DFT results

CuHgSe2 (P21/c) / r²SCAN / shear modulus: 14 GPa / modulus of elasticity in tension: 38 GPa
Y2In2Se (yttrium indium selenide) (R-3m) / r²SCAN / magnetic moment per atom: 0.0 μB per atom
Li2Ta4O11 (R-3c) / r2SCANh / calculated smallest direct gap: 5.00 eV / calculated band gap with SOC: 4.70 eV / crystallographic density Dx: 7.48 g/cc / energy above the lowest-energy combination of other phases: 29 meV/atom
LiMnCl3 (lithium manganese chloride) (C2/m) / r²SCAN / bulk modulus B0: 26 GPa
Cd2SnGeP4 (I-4), temperature: 300, grain: 1 / Boltzmann equation in r2SCAN+rVV10 / direction-averaged lattice contribution to the thermal conductivity at 300 K from Boltzmann transport theory at the r2SCAN level: 13.34 W/mK / smallest principal value of the lattice thermal conductivity tensor at 300 K from the Boltzmann transport equation with r²SCAN: 12.45 W/mK / ratio of maximum to minimum directional lattice thermal conductivity at 300 K from the Boltzmann transport equation with the r2SCAN functional: 1.11 / mean relative phonon linewidth at 300 K (BTE, r2SCAN): 0.56 % / off-diagonal share of the lattice thermal conductivity at 300 K from r2SCAN Boltzmann transport: 0.40 % / isotropically averaged lattice contribution to the thermal conductivity at 300 K for a crystallite size of 1 nm (Boltzmann equation, r2SCAN functional): 0.393 W/mK
1T-PtS2 / r2SCAN+rVV10 / V/N: 19 Å³/atom [expt.: volume 18.26 Å³/atom (diffraction)]
Ag2HgSiTe4 (I-42m) / r2SCAN+rVV10 with independent particles and HSE06's gap, where absorption reaches 1 per μm / photon energy at α = 1 × 10⁴ cm⁻¹: 0.72 eV
HfPS (Immm), temperature: 300 / Boltzmann equation in the hybrid HSE06 (remark: without scattering by electrons; metallic, and in good metals electrons carry most of the heat; the lattice part leaves out scattering by electrons, so may be too high) / HSE06-BTE ⟨κl⟩ at 300 K: 18.73 W/mK / lowest directional lattice thermal conductivity at 300 K from the Boltzmann transport equation with HSE06: 13.49 W/mK / HSE06 Boltzmann-transport lattice thermal conductivity anisotropy (highest/lowest direction) at 300 K: 1.59